rhombohedral Sc4Cu2ZnAl in R-3m; DFT (r2SCAN); electronic DOS in a window of about ±0.4 eV centered on the Fermi energy: 0.736 states/eV per atom
K2ZrTiO6 in Cm, 1 + 1 superlattice; rMS-RPBEl; theoretical bandgap energy: 2.6 eV
orthorhombic ZrIr2Sn in Cmcm; DFT (r2SCAN); mean atomic volume: 18 Å³/atom
Mg2Cd2SSe3 in Cm; DFT (r2SCAN); electron band mass: 0.17 m_0
tetragonal Ta2S in P4/nmm; HSE06+D3(BJ); mean atomic volume: 16 Å³/atom; vs lab value: Ta2S (Pbcm): volume 17.35 Å³/atom (diffraction)
orthorhombic Co2Cu3Pd3 in Pmmn, 2/2 SL; EAM (force field); mean atomic volume: 13 Å³/atom
tetragonal Zn4S2SeTe in I-4; DFT (PBEsol); mh* (harmonic average over directions): 0.305 m_0; median of the energy distribution of optical transitions: 5.239 eV
tetragonal Hf2Ru in P4/mmm; PBEsol+DMFT; theoretical bandgap energy: 0.0 eV
monoclinic InSeS in C2/m; DFT (r2SCAN); average distance from S to its 4 nearest neighbors: 2.662 Å
tetragonal Hf3Au in P4/mmm; DFT (r2SCAN); unit-cell edge length a: 3.187 Å; lattice constant c: 8.111 Å; mass density: 14.76 g/cm^3; average nearest-neighbor distance ⟨dNN⟩: 2.993 Å; average distance from Hf to its 12 nearest neighbors: 3.102 Å
orthorhombic Mg4La6GaSn in Cmmm, 1/1 SL; hybrid DFT (HSE06); theoretical bandgap energy: 0.0 eV
L21 NbCo2Al; SCAN; electronic DOS in a window of about ±0.4 eV centered on the Fermi energy: 0.243 states/eV per atom; spin polarisation in the vicinity of the Fermi level: 87.39 %; maximum site-projected spin moment: 1.175 Bohr magnetons; vs lab value: ordered moment 0.67 μB (for Co)
monoclinic Cs2AuCuTe2 in C2/m; PET-OMat-S+D3(BJ) (machine-learned potential); formation enthalpy: -0.6 eV atom⁻¹
tetragonal MgRu2CoC in P4/mmm; DFT (LDA); formation enthalpy: 0.0 eV atom⁻¹
wurtzite GaAs in P63mc; HSE03; theoretical bandgap energy: 1.1 eV; vs lab value: GaAs (sphalerite, F-43m): band gap 1.43 eV (at Γ)
tetragonal Nb5RuSiGe in P-4m2, 2/2 SL; r2SCAN+D3(BJ)-ATM; mean atomic volume: 16 Å³/atom